As₅Cd₄P₃ (P2) by GLLB-SC → electron band mass 0.24 m₀
Au₄Cd₃La₂Zn (C222) by r2SCAN → crystallographic density D_x 10.69 g/cm3, mean nearest-neighbour distance 2.848 Å, lattice constant a 5.934 Å, lattice parameter b 12.95 Å, lattice constant c 5.934 Å, mean nearest-neighbour (NN) distance of zinc for a coordination number of 8 2.841 Å
Se₂Sn (P2₁) by N12 → average volume per atom 34.0 Å³/atom; vs measured: Se2Sn (P-3m1): volume = 25.64 Å³/atom (diffraction)
Mg3Ir2RhAl3 (P-62m) by PBEsol+DMFT → largest paramagnetic-state d-shell local moment at long times 0.023 μ_B, max. d-shell μ_inst 1.062 μ_B, m*/m_band 1.010